First-principles data

With revPBE, we obtain for AlPt$_{3}$ [Pm$\bar{3}$m] (uniaxial [110] strain of +3%) a mean density of states in a window of roughly ±0.2 eV centred on E$_{F}$ of 0.663 states/eV per atom and an average v$_{F}$ of 3.844 10⁵ m/s.
Calculations on NbP [P$\bar{6}$m2] with DFT-PBEsol (remark: without LO-TO splitting) yield a highest Γ-point phonon frequency of 370 cm^-1. In experiments on NbP (I41md), the highest zone-centre phonon is 391 cm⁻¹ (single crystal, Raman at room temperature).
With DFT (r2SCAN), we obtain for Ga$_{2}$AlMn$_{2}$ [Cmmm] (remark: doubtful: it includes the strain energy of another functional's geometry) an E$_{form}$ of -0.14 eV/atom.
Calculations on RhCuAl4 [Cmmm] (at 10 GPa) with DFT (r2SCAN) yield an a-axis length of 5.374 Å, a b lattice parameter of 8.243 Å, a unit cell dimension c of 4.125 Å, a ρ of 4.987 g/cm3, an average nearest-neighbour interatomic distance of 2.457 Å and a distance from aluminum to the closest atom in its first coordination shell of 2.453 Å.
Calculations on WSeTe [P-3m1] (+1% biaxial strain in the (0001) plane) with r2SCAN+D3(BJ) yield a strain-induced change in total energy of 2.660 meV atom⁻¹ and an average in-plane stress (σ$_{xx}$ + σ$_{yy}$)/2 (tensile > 0) of 1.884 GPa.
Calculations on NbZrPb$_{2}$O$_{6}$ [P4/mmm] with DFT (r2SCAN) yield an a-axis length of 5.813 Å, a unit cell dimension c of 4.114 Å, a ρ of 8.295 g/cm3, an average nearest-neighbour interatomic distance of 2.202 Å, a distance from oxygen to the closest atom in its first coordination shell of 2.008 Å and a maximum first-shell O–neighbour separation r$_{max}$ of 2.103 Å.
With DFT-PBE, we obtain for RhCu [Pmma] a ρ of 10.40 g/cm3 and an average nearest-neighbour interatomic distance of 2.602 Å.
Calculations on Ni$_{9}$CoCu$_{2}$O$_{16}$ [P$\bar{4}$m2] with PBE+U yield a volume per atom of 10.1 Å³ per atom.